Measurements on Sr2ZnReO6 (I4/m) find a volume of 12.46 Å³/atom (diffraction). Sr2ZnReO6 [I4/m] was studied in PBE, where its V/N equals 13 Å3/atom.

Within r2SCAN, CaPd4Ti2O13 [P-1, #2] is found to have a V/N of 12 Å3/atom.

Within r2SCAN+rVV10, RaBaPb [Pm] is found to have a computed band gap E_g of 0.2 eV.

BaTaIr5B2 [I4/mmm] was studied in PBE, where its V/N equals 17 Å3/atom.